DFT results

Crystal  Symmetry  Case  Theory  Remark  Result  lab value
WS2  P-6m2  at 4.5 GPa  r2SCAN+D3(BJ)  -  mean electron effective mass 0.54 m_e  -
C3H3BrN2O3  P21/m  -  HSE06+D3  doubtful  hole mass (harmonic mean over directions) 2.754 m_e  -
CsRbAgBi  P21/m  -  DFT-HSE06  -  lattice constant a 6.939 Å; lattice constant b 6.822 Å; lattice constant c 7.546 Å; density 5.186 g/cm³; mean distance to the nearest neighbour 3.336 Å; β of the conventional cell 106.4 °  -
Sr3Al  P4/mmm  -  HSE12s  doubtful  Poisson's ratio (Hill average) 0.221  -
CaReF6  R-3  -1.6% uniaxial strain along [0001]  DFT (LDA)  -  net magnetic moment 0.38 μB/atom  -
CoAsS  Pmn21  -  PET-OMat-S (machine-learned potential)  -  formation energy -0.44 eV/atom  -
CsBrF2  R-3m  -  SevenNet-l3i5 (machine-learned potential)  doubtful: it relaxed to a cell whose proportions differ from the given one's by over 8%  volume 31.8 Å³/atom  -
SnTi2Se6  C2/m  -  r2SCAN+D3(BJ)  -  calculated band gap 0.16 eV  -
CsAgCdSe2  I-4m2  -  evGW0@r2SCAN  -  calculated smallest direct gap 2.013 eV; median energy of the optical transitions 6.494 eV  -
ScAuAl  P-62c  +1.6% biaxial strain in the (10-10) plane, other dimensions held  DFT-PBEsol  doubtful: the k-mesh, or the interpolation on it, may be too coarse  energy relative to the unstrained cell 7.094 meV/atom  -
TaHf6  I4/mmm  -  DFT-PBEsol  -  lowest optical phonon at the zone centre (negative if imaginary) 45.13 cm⁻¹  -
SiSe2  Ibam  -  HSE06+D3  -  lattice constant a 5.887 Å; lattice constant b 10.44 Å; lattice constant c 5.853 Å; density 3.437 g/cm³; mean distance to the nearest neighbour 2.275 Å; shortest distance from Si to its first shell of neighbours 2.275 Å  a = 5.998, b = 9.669, c = 5.851 Å (diffraction, on the paper's own axes), density 3.65 g/cm³
ZrIrNiSn  R3m  -1.2% uniaxial strain along [11-20]  DFT-HSE06  -  density of states within about 0.2 eV of the Fermi level 0.475 states/eV per atom; mean Fermi velocity 5.103 10⁵ m/s  -
La2Au3Sn6  I4mm  on the lattice of La2Cu3Sn6  DFT-r2SCAN  -  density of states within about 0.4 eV of the Fermi level 0.361 states/eV per atom  -
hexagonal ZnS  -  started as wurtzite  DFT-PBEsol  -  volume 19.2 Å³/atom  volume 19.81 Å³/atom (diffraction)
Ta3Rh  Cmcm  -  DFT-PBEsol  -  density of states within about 0.2 eV of the Fermi level 0.798 states/eV per atom; shear modulus (Hill average) 85.02 GPa; Young's modulus (Hill average) 227.3 GPa; Poisson's ratio (Hill average) 0.337; longitudinal speed of sound in a polycrystal 4.606 km/s; transverse speed of sound in a polycrystal 2.285 km/s  -
TaAs  I41md  -  DFT-r2SCAN  -  lattice constant a 3.438 Å; lattice constant c 11.74 Å; density 12.24 g/cm³; mean distance to the nearest neighbour 2.611 Å; shortest distance from Ta to its first shell of neighbours 2.611 Å; longest distance from Ta to its first shell of neighbours 2.618 Å  a = 3.431, c = 11.625 Å
ZrPt7  Fm-3m  +3% uniaxial strain along [111]  EAM (force field)  -  energy relative to the unstrained cell 3.948 meV/atom; uniaxial stress, positive in tension 2.530 GPa  -
Lu2AsSb  R-3m  -  DFT-PBEsol  -  formation energy -1.22 eV/atom  -
Ti6NbAl5  Cmmm  -  DFT-HSE06  -  volume 16.2 Å³/atom  -
Sc6WO12  R-3  +2.4% biaxial strain in the (0001) plane, other dimensions held  DFT-PBEsol  doubtful: two programs disagree under PBEsol  energy relative to the unstrained cell 14.16 meV/atom  -
PtIn4  Im-3m  -  optB88-vdW  -  bulk modulus 47 GPa  -
TlGaF6  R-3  -  GW (G0W0 from r2SCAN)  -  calculated smallest direct gap 6.139 eV  -
CuMnO2  P-1  +1% biaxial strain in the (001) plane  SevenNet-0 (machine-learned potential)  -  energy relative to the unstrained cell 1.047 meV/atom; mean in-plane stress, positive in tension 1.353 GPa  -